When PdRb₂F₃Cl (Amm2, #38) (with the lattice vectors of K₂PdF₃Cl) is calculated with DFT-PBEsol, the calculated energy gap is 1.3 eV.

We ran SOGGA11-X on Hg₄CdZn₂STe₆ (Cm, #8) and found that its calculated energy gap is 2.2 eV.

We ran vdW-DF-C09 on GeSbF5 (P1) and found that its calculated energy gap is 4.3 eV.

When BeTe (F4̄3m, #216) (+1.6% equibiaxial strain in (111), other strain components zero) is calculated with B3PW91, the calculated energy gap is 3.1 eV. In the lab, unstrained BeTe (F-43m) shows a band gap of 2.8 eV (indirect).

We ran r2SCAN+D3(BJ) on CdI2-type HfSe₂ (under uniaxial strain of +3% in the [11̄00] direction) and found that its calculated energy gap is 0.8 eV. When unstrained HfSe2 (P-3m1) is measured, the band gap is 1.1 eV.

We ran DFT (LDA) on U₂KSe₆ (Immm, #71) and found that its calculated energy gap is 0.0 eV.

When C₁₀H₁₀Fe (P2₁/c, #14) is calculated with HSEsol, the calculated energy gap is 4.8 eV.

When tetragonal HfO₂ (uniaxial ε_[110] = +1.6%, ε⊥ = 0) is calculated with HSE12, the calculated energy gap is 6.7 eV. In the lab, HfO2 (phase not stated) shows a band gap of 6.0 eV (gate oxide).

When MnMg₂Br₆ (R3̄, #148) is calculated with DFT-HSE06, the calculated energy gap is 4.9 eV.

We ran DFT-HSE06 on Zn₃Lu₂Si (Fmmm, #69) (with the lattice vectors of Sc₂Zn₃Si) and found that its calculated energy gap is 0.0 eV.

We ran DFT-HSE06 on Ga₂Al₂N₃As (P3m1, #156) (uniaxial ε_[0001] = -3.6%, ε⊥ = 0) and found that its calculated energy gap is 0.0 eV.

When Ti₂Se₃ (R3̄m, #166) (uniaxial ε_[112̄0] = +2%, ε⊥ = 0) is calculated with HISS, the calculated energy gap is 0.0 eV.

When Au₄ScAs₂ (P4₂/mnm, #136) (with the lattice vectors of ScCu₄As₂) is calculated with DFT-HSE06, the calculated energy gap is 0.0 eV.

We ran DFT-HSE06 on VTiB₂ (Amm2, #38) and found that its calculated energy gap is 0.0 eV.

When Zr5WZn2 (I4/mmm) (-2% biaxial strain in the (110) plane) is calculated with DFT-HSE06, the calculated energy gap is 0.0 eV.

We ran DFT-HSE06 on Ru5Rh3 (Im-3m) and found that its calculated energy gap is 0.0 eV.

We ran sX-LDA on chalcopyrite CdSiAs₂ and found that its calculated energy gap is 1.1 eV. Experimentally, it has a band gap of 1.6 eV.

When N (P21) (at 4 GPa) is calculated with HSEsol, the calculated energy gap is 8.2 eV. Experiment gives N2 (Pa-3) an optical gap of 8.5 eV (film, 6 K, VUV absorption).

When VNbHfTe₆ (P3m1, #156) is calculated with MS-PBEl, the calculated energy gap is 0.0 eV.

When Hf2VS2Se4 (Cm) (-1% biaxial strain in the (001) plane) is calculated with HSE06+D3(BJ), the calculated energy gap is 0.0 eV.

We ran DFT-r2SCAN on Cu₂BeSiS₄ (Ama2, #40) and found that its calculated energy gap is 1.5 eV.

We ran DFT (LDA) on Ta5WMn4 (P4/mmm) and found that its calculated energy gap is 0.0 eV.

When COS (R3m, #160) ((101̄0) in-plane biaxial strain of +2%) is calculated with HSE06+D3, the calculated energy gap is 6.2 eV.

When Fe₂Nb (Fd3̄m, #227) (nonmagnetic calculation) is calculated with LAK, the calculated energy gap is 0.0 eV.